Computed values

According to r²SCAN, Ba2LaO6V (Cmc2_1) has a calculated band gap E_g of 3.17 eV. At the r²SCAN level, ZrGeTe (I4/mmm) shows a bulk elastic modulus of 87 GPa. According to GGA-PBEsol, H17La3Ni10 (P-31m) has an enthalpy of formation of -0.40 eV atom⁻¹. At the DD-RSH-CAM with spin-orbit coupling level, CsLuO2 (P6_3/mmc) shows a calculated lowest direct band-to-band transition energy minus band gap in DD-RSH-CAM of 0.39 eV. At the r²SCAN level, MnN3Nb3 (Pm-3m) shows a calculated band gap E_g of 0.00 eV. According to HSE, BaCl6Pt (R-3) has a calculated band gap E_g of 3.11 eV. According to r²SCAN, CaH3K (Pm-3m) has a crystallographic density D_x of 1.55 g/cm3, a signed distance to the hull of all other phases (positive above) of 37 meV/atom and an E_coh of 2.47 eV atom⁻¹. At the r²SCAN level, Li2MgH4 (Pbam) shows an enthalpy of formation of -0.36 eV atom⁻¹. According to r²SCAN, florenskyite (FePTi) (without spin polarization) has a crystallographic density D_x of 6.18 g/cm3, an E_coh of 5.21 eV atom⁻¹ and an electronic density of states at the Fermi level N(E_F) of 0.80 per eV per atom. According to r2SCAN+rVV10, BaHgS2 (R-3m) has a magnetic moment per atom of 0.00 μB/atom. At the GGA-PBE level, Ga3LaRh2 (P6/mmm) shows a mean atomic volume of 18.3 Å³ per atom. At the r2SCAN+U level, CdCrNiO4 (Imma) shows a calculated band gap E_g of 0.00 eV. According to r²SCAN, CuBF5 (P21) has a calculated band gap E_g of 2.12 eV. At the r²SCAN level, GaO3V (R-3) shows a mean atomic volume of 9.9 Å³ per atom. As measured, CaGeMn (P4/nmm) has an ordered moment of 3.34 μB (powder, for Mn, neutron diffraction). At the r2SCAN+rVV10 level, CaGeMn (P4/nmm) shows a maximum local moment m_max of 3.88 μ_B, a μ_0M of 0.00 T and an energetic preference for ferromagnetism over the lowest-lying alternative ordering of -329.1 meV per magnetic atom. According to r²SCAN, F6Li3Sc (C2) has a calculated smallest direct band-gap energy E_g,dir of 7.58 eV. According to r²SCAN, Sr2Rh3Pb2 (R-3m) has a magnetic moment per atom of 0.00 μB/atom. According to r2SCAN+U, Ag2F6Ni (I-4) has a crystallographic density D_x of 5.21 g/cm3 and a signed distance to the hull of all other phases (positive above) of 109 meV/atom. In experiments on Zn2P2S6 (C2/m), the density is 3.207 g/cm³ (monoclinic, calculated from lattice parameters, X-ray). According to HSE, Zn2P2S6 (C2/m) has a calculated smallest direct band-gap energy E_g,dir of 3.66 eV, a crystallographic density D_x of 2.85 g/cm3 and a signed distance to the hull of all other phases (positive above) of 15 meV/atom. According to r²SCAN, Cs4O4Rh (I4/m) has a maximum local moment m_max of 1.34 μ_B, a μ_0M of 0.00 T and an energetic preference for ferromagnetism over the lowest-lying alternative ordering of -10 meV per magnetic atom. According to an optimally tuned hybrid with spin-orbit coupling, Hf2O6Sn (Cmmm) has a calculated band gap E_g of 4.88 eV. At the r²SCAN level, LaMn2NSi (Cmcm) shows a crystallographic density D_x of 6.02 g/cm3, a signed distance to the hull of all other phases (positive above) of -51 meV/atom and an E_coh of 4.85 eV atom⁻¹. At the r²SCAN level, Cu2F5K (C2/c) shows a max. AM spin splitting of 0.23 eV, a mean altermagnetic band splitting of 0.045 eV and an energy by which the lowest altermagnetic ordering is favored over its best non-AM competitor of 5.1 meV per magnetic atom. At the r²SCAN level, B4PTaV2 (P-6m2) shows a magnetic moment per atom of 0.00 μB/atom.